{"compound": "Ti5V2C2N5", "space_group": "#160", "system": "-1.5% (0001) biaxial strain", "method": "PBE", "near-Fermi-level density of states (DOS, window half-width ≈ 0.4 eV) [states/eV per atom]": 0.444, "strain-induced change in total energy [meV per atom]": 7.679, "⟨σ_∥⟩ (tension positive) [GPa]": -8.775}
{"compound": "CuSbOSe", "space_group": "R3m", "system": "at 2 GPa", "method": "SevenNet-l3i5 (machine-learned potential)", "volume [Å3/atom]": 18.3}
{"compound": "Si3CGe2", "space_group": "Cm", "system": "+2% biaxial strain in the (010) plane", "method": "PET-OMat-S (machine-learned potential)", "volume [Å3/atom]": 17.9}
{"compound": "ordered PbTe0.5S0.5", "space_group": "#123", "system": "at 1 gigapascals", "method": "PBE", "calculated band gap [eV]": 0.00}
{"compound": "ordered InSe0.5S0.5", "space_group": "#2", "method": "LDA", "remark": "doubtful: it includes the strain energy of another functional's geometry", "energy per atom referenced to the P21/m atomic arrangement [meV per atom]": -0.830}
{"compound": "Sn3SSe2", "space_group": "#164", "system": "at 4.5 gigapascals", "method": "vdW-DF-C09", "softest optical mode frequency at q = 0 (negative if unstable) [cm-1]": 74.54}
{"compound": "SiSe2", "space_group": "I-42d", "system": "on the lattice of SiS2", "method": "PBE", "remark": "without LO-TO splitting", "highest optical phonon frequency at Γ [cm-1]": 459, "lab value": "unstrained SiSe2 (bulk chain structure of edge-sharing tetrahedra, Ibam): highest zone-centre phonon 515 cm⁻¹ (Raman)"}
{"compound": "PbZnSe2", "space_group": "P3m1", "system": "at 1 GPa", "method": "PBE0@PBE", "calculated band gap [eV]": 1.76}
{"compound": "CoPd", "space_group": "#166", "method": "PBE", "theoretical density [g/cm3]": 10.25, "average nearest-neighbour interatomic distance [Å]": 2.650, "cell length a [Å]": 2.681, "lattice parameter c [Å]": 12.91, "min. NN distance for Pd [Å]": 2.650}
{"compound": "ordered SnS0.125Te0.875", "space_group": "#47", "system": "-3% (100) biaxial strain", "method": "LDA", "calculated band gap [eV]": 0.00}
{"compound": "HfCuAl", "space_group": "#216", "method": "PET-OMat-S (machine-learned potential)", "bulk modulus B [GPa]": 112}
{"compound": "CaZn2", "space_group": "#74", "system": "at 3 gigapascals", "method": "r2SCAN", "near-Fermi-level density of states (DOS, window half-width ≈ 0.2 eV) [states/eV per atom]": 0.453}
{"compound": "NiAs-type CrTe", "method": "revTPSS", "near-Fermi-level density of states (DOS, window half-width ≈ 0.2 eV) [states/eV per atom]": 0.468, "⟨v_F⟩ [10⁵ m/s]": 3.896, "spin polarization ratio near the Fermi energy [%]": 62.40, "maximum local spin moment [Bohr magnetons]": 3.759, "lab value": "ordered moment 2.45 μB (NiAs type, for Cr)"}
{"compound": "Ag6SiSb", "space_group": "Pmm2", "method": "r2SCAN", "near-Fermi-level density of states (DOS, window half-width ≈ 0.2 eV) [states/eV per atom]": 0.231}
{"compound": "CoAg2Al3", "space_group": "#156", "method": "EAM (force field)", "remark": "doubtful: it relaxed to a cell whose proportions differ from the given one's by over 8%", "softest optical mode frequency at q = 0 (negative if unstable) [cm-1]": 41.07}
{"compound": "Cu2PtNi", "space_group": "Cmmm", "method": "EAM (force field)", "shear modulus (VRH average) [GPa]": 60.76, "VRH Young's modulus [GPa]": 163.6, "Poisson's ratio (Voigt–Reuss–Hill average)": 0.346, "speed of sound (longitudinal, polycrystalline) [km s⁻¹]": 4.379, "polycrystalline shear wave velocity [km s⁻¹]": 2.123, "Debye temperature Θ_D from the average sound velocity [K]": 312.6}
{"compound": "ZrSnS4", "space_group": "#65", "method": "PET-OMat-S (machine-learned potential)", "remark": "without LO-TO splitting", "highest optical phonon frequency at Γ [cm-1]": 364}
{"compound": "HgTe", "space_group": "P3221", "system": "+1% biaxial strain in the (0001) plane", "method": "PET-OMat-S+D3(BJ) (machine-learned potential)", "remark": "without LO-TO splitting", "highest optical phonon frequency at Γ [cm-1]": 167, "lab value": "HgTe (zinc blende, F-43m): highest zone-centre phonon 116 cm⁻¹ (film, 1.5 K, resonant Raman scattering)"}
{"compound": "Fe3Pt2Ni3", "space_group": "#47", "method": "PET-OMat-S (machine-learned potential)", "volume [Å3/atom]": 12.5}
{"compound": "tetragonal HfO2", "system": "(110) plane strained biaxially by +2%, remaining dimensions unchanged", "method": "HSE06@PBE", "calculated minimum direct energy gap [eV]": 6.502, "lab value": "unstrained HfO2 (monoclinic, P21/c): smallest direct gap 5.61 eV (powder, 300 K, diffuse reflectance)"}
{"compound": "AgAuBr2", "space_group": "#156", "system": "at 1 gigapascals", "method": "PBE+D3(BJ)", "remark": "doubtful: the gap is so narrow that the bands may be crossed or inverted", "calculated band gap [eV]": 0.04}
{"compound": "CdInAlO4", "system": "two-dimensional structure", "method": "TPSS", "calculated band gap [eV]": 0.35}
{"compound": "Ti5CN4", "space_group": "#166", "method": "PET-OMat-S (machine-learned potential)", "heat of formation [eV/atom]": -1.61}
{"compound": "ZrSiC2", "space_group": "R3m", "system": "+1.5% biaxial strain in the (0001) plane", "method": "PET-OMat-S (machine-learned potential)", "remark": "without LO-TO splitting", "highest optical phonon frequency at Γ [cm-1]": 739}
{"compound": "Pb3GeSn2", "space_group": "P3m1", "method": "PET-MAD-S 1.6 (machine-learned potential)", "bulk modulus B [GPa]": 39}
{"compound": "LaLuO3", "space_group": "#156", "system": "+1% (0001) biaxial strain", "method": "PBEsol", "strain-induced change in total energy [meV per atom]": 2.214, "⟨σ_∥⟩ (tension positive) [GPa]": 2.622}
{"compound": "Fe2Co2Au3", "space_group": "I4mm", "method": "PBEsol", "near-Fermi-level density of states (DOS, window half-width ≈ 0.2 eV) [states/eV per atom]": 1.014, "spin polarization ratio near the Fermi energy [%]": -69.13, "maximum local spin moment [Bohr magnetons]": 2.870}
{"compound": "monoclinic NaOH", "system": "(001) plane strained biaxially by +2%, remaining dimensions unchanged", "method": "PBE+D4", "electron effective mass m* [m₀]": 0.47}
{"compound": "cubic BaTiO3", "system": "under +3.6% shear between [001] and [110]", "method": "WC", "electron effective mass m* [m₀]": 0.55, "lab value": "BaTiO3 (P4mm): electron mass 6.5 m_e (n-type)"}
{"compound": "ScTaO4", "space_group": "#36", "method": "PBE", "remark": "doubtful", "reciprocal of the direction-averaged inverse hole effective mass [m₀]": 1.462}
{"compound": "Ba3ZrSn2O9", "space_group": "#123", "system": "+1.2% (001) biaxial strain", "method": "rigid-ion Morse (force field)", "strain-induced change in total energy [meV per atom]": 4.141, "⟨σ_∥⟩ (tension positive) [GPa]": 3.781}
{"compound": "Cd7S5Se2", "space_group": "#160", "system": "-1.5% (0001) biaxial strain", "method": "PBE", "strain-induced change in total energy [meV per atom]": 3.520, "⟨σ_∥⟩ (tension positive) [GPa]": -1.371}